When a (110) slab of ScLa₄ [I4/mmm] (thickness t = 10.2 Å) is calculated with DFT-HSE06 (remark: doubtful: it includes the strain energy of another functional's geometry), the surface energy per unit area is 0.79 J/m².

We ran r2SCAN+SOC on In₂BSb₃ [I-4m2] and found that its near-Fermi-level density of states (DOS, window half-width ≈ 0.2 eV) is 0.091 states/eV per atom.

We ran DFT (LDA) on Al₃FeTi₃Si₂ [P31m] and found that its near-Fermi-level density of states (DOS, window half-width ≈ 0.4 eV) is 0.763 states/eV per atom.

When InCd₆CuO₈ [P-42m] is calculated with N12, the near-Fermi-level density of states (DOS, window half-width ≈ 0.4 eV) is 0.301 states/eV per atom, the spin polarization around the Fermi energy is -26.16 % and the highest spin moment of any atom is 0.210 μB.

When KAuSeS [I4/m] is calculated with DFT-PBEsol, the computed band gap is 0.89 eV.

We ran DFT-HSE06 on the (010) surface of RbSb [P21/c] (7.2 Å film) (remark: doubtful: it includes the strain energy of another functional's geometry) and found that its surface energy per unit area is 0.29 J/m².

We ran DFT-r2SCAN on a (10-10) slab of Nb₂Ta₆Ti [P-3m1] (thickness t = 8.0 Å) and found that its near-Fermi-level density of states (DOS, window half-width ≈ 0.2 eV) is 1.351 states/eV per atom.

When RuBaPF [P4/nmm] is calculated with PBEsol+DMFT, the maximum long-time d-shell magnetic moment in the paramagnetic phase is 0.086 μB, the largest instantaneous d-shell magnetic moment is 1.423 μB and the quasiparticle mass enhancement is 1.101.

When the (110) surface of RbHgF2Br [P21/m] (3.9 Å film) is calculated with DFT-HSE06, the VBM depth below vacuum is 7.85 eV.

We ran DFT (LDA) on a zirconium atom occupying a copper lattice site (site 1 of 2) in Cu₃PSe₄ [Pmn2₁] (1 out of 12) and found that its computed largest gap near E_F is 0.266 eV and its computed gap between the highest occupied and lowest unoccupied levels is 0.000 eV. In the lab, undoped Cu3PSe4 (Pmn21) shows a band gap of 1.35 eV (optical band gap).

When a (10-10) slab of FeBa₃Sb₂O₆ [P-3m1] (thickness t = 10.0 Å) is calculated with DFT-PBEsol (remark: not the ground state), the total magnetic moment per atom is 0.35 μB/atom.

When a substitutional gallium atom in diamond (C) (1 out of 54) is calculated with SCAN (remark: doubtful: the moment doesn't fit the electron count, so bands are partly filled on this k-mesh), the total magnetic moment per cell is 0.778 μB and the highest spin moment of any atom is 0.134 μB.